Computed values

Task: estimate the HSE06 result for the (10-11) surface of HoOF (R-3m) (6.4 Å film) (remark: doubtful).
Answer: computed band gap 6.06 eV

Task: estimate the PBEsol+D3 result for the Se_O defect (next to 2 Si) in Bi2O9Si3 (P6_3/m) (1 of 18 replaced) (remark: doubtful: it includes the strain energy of another functional's geometry).
Answer: substitution energy 4.82 eV

Task: estimate the r²SCAN+D3(BJ) result for a sheet of 4H-I2Pb (thickness of 3 layers).
Answer: electron affinity 3.75 eV

Q: What does PBEsol+DMFT give for the Mo_Au defect in purple plague (Al2Au) (Fm-3m) (25% Mo doping)?
A: The largest lasting moment of a d shell in the paramagnet is 0.233 μB and the largest instantaneous moment of a d shell is 1.753 μB.

Task: estimate the r2SCAN result for the (100) face of Ga2IrRuSr (I-4m2) (d_slab = 12.7 Å).
Answer: density of states within about 0.2 eV of the Fermi level 0.616 states/eV per atom

Task: estimate the HSE06 result for the Pd_Pt defect in Al2BaPt2 (I4/mmm) (10% Pd doping).
Answer: density of states within about 0.4 eV of the Fermi level 0.387 states/eV per atom

Task: estimate the HSE06 result for the neutral V_K defect (6-fold site) in K3O4Pt2 (Cmcm) (calculated in a cell of 36 atoms).
Answer: density of states within about 0.4 eV of the Fermi level 0.239 states/eV per atom

Q: What does r²SCAN+rVV10 give for the Fe_Co defect (8-fold site) in Co5Si3 (P6_3/mcm) (1 of 20 replaced) (remark: doubtful: it includes the strain energy of another functional's geometry)?
A: The substitution energy is -0.07 eV.

Q: What does r²SCAN+rVV10 give for a manganese atom occupying an yttrium lattice site in thortveitite-type yttrium disilicate (1 of 6 replaced)?
A: The substitution energy is 5.75 eV.

Task: estimate the r2SCAN result for the (110) face of Al2Ru3TaTi4 (P4mm) (d_slab = 4.3 Å).
Answer: density of states within about 0.2 eV of the Fermi level 0.806 states/eV per atom

Task: estimate the r2SCAN result for a neutral S-on-Si antisite in Ba2SiS4 (P21/m) (28-atom cell).
Answer: computed widest gap near the Fermi level 1.497 eV and computed gap between filled and empty levels 1.497 eV

Task: estimate the PBEsol result for LaLuSc2Se6 (P3m1).
Answer: lattice constant a 4.400 Å and lattice constant c 14.72 Å

Q: What does SevenNet-l3i5 (machine-learned potential) give for As4O4Se3 (Amm2) (remark: doubtful: it relaxed to a cell whose proportions differ from the given one's by over 8%)?
A: The energy of formation is -0.48 eV/atom.

Q: What does mBEEF give for rock-salt FeO?
A: The net moment is 2.00 μB/atom.

Q: What does r2SCAN give for the (111) face of Sc3Sn (Pm-3m) (d_slab = 10.3 Å)?
A: The work function is 3.75 eV.

Task: estimate the Stillinger-Weber (force field) result for the (11-20) face of CdSTe2Zn2 (P3m1) (d_slab = 8.5 Å).
Answer: surface energy 0.77 J/m2

Q: What does r2SCAN give for a neutral Cs vacancy in CsKCl2F2 (I4mm) (30-atom cell)?
A: The net spin moment of the cell is 1 μB and the largest spin moment on one atom is 0.117 μB.

Task: estimate the r²SCAN+rVV10 result for the neutral H_i defect in Ba2NiPt (R3m) (calculated in a cell of 28 atoms).
Answer: density of states within about 0.4 eV of the Fermi level 0.695 states/eV per atom, spin polarisation near the Fermi level -6.48 %, net spin moment of the cell 2.841 μB and largest spin moment on one atom 0.451 μB

Task: estimate the r2SCAN result for the (10-10) surface of TiNb2C (P63/mmc) (13.3 Å film).
Answer: mean distance to the nearest neighbour 2.317 Å, distance between the film's outermost nuclei 11.88 Å and shortest distance between two atoms 2.118 Å

Task: estimate the r2SCAN result for the Zn_In defect in Hf6In2S (Fm-3m) (1 of 8 replaced).
Answer: computed gap between filled and empty levels 0.000 eV

Q: What does HSE06 give for the (110) surface of Pb4SnSeTe4 (I4mm) (12.7 Å film)?
A: The surface energy is 0.08 J/m2.

Task: estimate the rMS-RPBEl result for the Nb_Ti defect in AsCTi2 (R-3m) (1 of 14 replaced).
Answer: density of states within about 0.4 eV of the Fermi level 0.547 states/eV per atom

Task: estimate the mTASK result for the F_O defect in Na2O3S (P-3) (1 of 18 replaced).
Answer: computed gap between filled and empty levels 2.287 eV

Task: estimate the PBEsol result for the (110) face of AgGaLaSc (F-43m) (d_slab = 10.1 Å).
Answer: surface energy 0.99 J/m2

Q: What does SCAN+rVV10 give for the (110) surface of Ni2AgSi (P4/mmm) (9.7 Å film) (remark: doubtful: it includes the strain energy of another functional's geometry)?
A: The surface energy is 1.72 J/m2.

Task: estimate the LDA result for the (110) face of Au2GaSb (I-42d) (d_slab = 6.4 Å).
Answer: computed band gap 0.00 eV

Q: What does HSE06 give for the neutral N_i defect in CHf3N4Zr2 (C2/m) (calculated in a cell of 30 atoms)?
A: The density of states within about 0.4 eV of the Fermi level is 0.247 states/eV per atom.

Task: estimate the r2SCAN result for the (11-20) face of CoFe2Ni4 (R3m) (d_slab = 3.7 Å).
Answer: work function 4.10 eV

Q: What does HSE06 give for the (110) face of Au4Ca3Ge2 (C2/m) (d_slab = 8.2 Å)?
A: The computed band gap is 0.00 eV.

When N2SiZn (Pna21) is measured, a = 5.246, b = 6.28, c = 5.022 Å (powder XRD, on the paper's own axes).
Q: What does r2SCAN give for orthorhombic N2SiZn?
A: The lattice constant a is 5.235 Å, the lattice constant b is 6.253 Å and the lattice constant c is 5.022 Å.

Q: What does HISS give for the Ni_Ge defect in A15 Cr3Ge (1 of 8 replaced)?
A: The density of states within about 0.4 eV of the Fermi level is 0.539 states/eV per atom.

Q: What does PBEsol give for the (110) face of GePtRu3Si3 (P4mm) (d_slab = 4.2 Å) (remark: doubtful)?
A: The density of states within about 0.2 eV of the Fermi level is 0.535 states/eV per atom.